Computed values

Task: estimate the DD-r2SCANH result for Ca2PbI6 in C2/m, No. 12.
Answer: computed energy gap 4.6 eV

Task: estimate the PBEsol result for wurtzite-derived Mg2SbN3.
Answer: atomic volume 14 Å³/atom

Task: estimate the MACE-MPA-0 (machine-learned potential) result for RhCu2Al in F-43m.
Answer: atomic volume 13 Å³/atom

Task: estimate the r2SCAN result for Hf2Ge in I4/mcm, No. 140.
Answer: electron-phonon resistivity at 300 K 23 μΩ·cm
In experiments on it, the resistivity is 40 μΩ cm (polycrystal, 293 K, four-probe).